First-principles data

[HSE06@PBE] Al2 As1 Sb1 in P3m1, -3% (0001) biaxial strain: calculated electronic band gap = 1.04 eV
[LDA] hexagonal LiI: calculated electronic band gap = 4.06 eV; vs experiment: LiI (P63mc): optical gap = 6.12 eV (film, exciton spectrum)